Computed values

- LaRh2B2N (space group I4/mmm), point defect V_{Rh}^{×}, 30-atom supercell, referenced to the pure elements: DFT-PBEsol E_f 3.06 eV
- SrCuCrS3 (space group P2_1/m), point defect F_{S} (next to 3 Cr), 16.7% F-doped: PBEsol+U computed energy gap between occupied and unoccupied states 0.000 eV
- FeRhPd (space group P4/nmm): HSE12 electronic DOS in a window of about ±0.2 eV centered on the Fermi energy 0.400 states/eV per atom, DOS spin polarization near EF -42.54 %, largest local magnetic moment (spin contribution) 3.666 μ_B
- ordered GaTe0.5Se0.5 (space group Pnma), 2D slab, 1L nanosheet: HSE06+D3 computed bandgap 2.33 eV [measured: GaTe0.5Se0.5 (alloy, monoclinic, C2/m): band gap 1.8 eV (nanostructure, photoluminescence)]
- Ge3C(11-20) surface (space group R-3m), 5.4 Å thick: MACE-MPA-0 (machine-learned potential) surface energy γ 0.39 J/m2
- Co5Ni3Cu2 (space group Pm), point defect Ni_{Cu}^{×} (next to 8 Co, 2 Cu and 2 Ni), 40-atom supercell, referenced to the pure elements: DFT (r2SCAN) E_f -0.40 eV
- Ba2LaTaO6 (space group R-3), point defect Pb_{Ta}, 1 of 4 replaced: DFT (r2SCAN) energy of substitution 9.79 eV
- ZrSHCl (space group R3m): GLLB-SC computed bandgap 3.60 eV
- LuAgSn (space group P-62m): WC electronic DOS in a window of about ±0.4 eV centered on the Fermi energy 0.197 states/eV per atom
- AgCu4(110) surface (space group I4/mmm), 3.8 Å thick: DFT (r2SCAN) average distance from each atom to its closest neighbor 2.454 Å, slab thickness between the outermost nuclei 2.134 Å, shortest interatomic distance 2.393 Å
- D019 Co3Pt(0001) surface (space group P6_3/mmc), 8.2 Å thick: TASK (remark: doubtful) electronic DOS in a window of about ±0.2 eV centered on the Fermi energy 0.677 states/eV per atom, DOS spin polarization near EF -52.63 %
- La3Pt4Ge4 (space group Immm), point defect Pt_{i}^{×}, 33-atom supercell, referenced to the pure elements: DFT (r2SCAN) E_f -0.12 eV
- Na2ZrCl6 (space group R-3), sheet, 2 layers: HSEsol (remark: doubtful: the result may have an error that comes from the set-up or the analysis) electron band mass 2.49 m0
- FeCo3Ni3 (space group P6_3/m), point defect Fe_{Ni}^{×}, 28-atom supercell, referenced to the pure elements: DFT (r2SCAN) E_f 0.36 eV
- NiGe, (10-10)-cut slab, ≈10-Å-thick layer: DFT (LDA) computed bandgap 0.00 eV
- Ag4In2SbAsSe8 (space group Cm): hybrid DFT (HSE06) electron band mass 0.48 m0
- In4AlP4Sb(100) surface (space group I-4m2), 4.2 Å thick: DFT (r2SCAN) (remark: doubtful: it includes the strain energy of another functional's geometry) surface energy γ 0.55 J/m2
- Zr8N2O3 (space group C2/m): hybrid DFT (HSE06) (remark: doubtful: it includes the strain energy of another functional's geometry) heat of formation -1.86 eV per atom
- Pt7Cu (space group Fm-3m), point defect Re_{Cu}, 1 of 4 replaced: DFT-PBEsol (remark: doubtful) electronic DOS in a window of about ±0.4 eV centered on the Fermi energy 1.143 states/eV per atom
- MnZnCr4S8 (space group I-4m2): hybrid DFT (HSE06) computed largest eigenvalue gap in the neighborhood of the Fermi level 1.891 eV, computed energy gap between occupied and unoccupied states 1.891 eV, largest local magnetic moment (spin contribution) 4.396 μ_B
- rhombohedral perovskite LaGaO3, point defect As_{Ga}, 1 of 6 replaced: DSH computed largest eigenvalue gap in the neighborhood of the Fermi level 3.640 eV, computed energy gap between occupied and unoccupied states 3.640 eV [measured: undoped LaGaO3 (Pnma): band gap 4.4 eV]
- Hf2MoPd (space group P4/mmm): DFT-PBEsol B0 169 GPa
- LiNbO3-type ZnSnO3 (space group R3c), point defect P_{Sn}, 1 of 8 replaced: DFT (r2SCAN) computed largest eigenvalue gap in the neighborhood of the Fermi level 1.693 eV, computed energy gap between occupied and unoccupied states 0.000 eV [measured: undoped ZnSnO3 (R3c): band gap 3.4 eV]
- GaAl2PSb2 (space group Imm2): r2SCAN+D3(BJ)-ATM+SOC hole conductivity effective mass (directional harmonic mean) 0.185 m0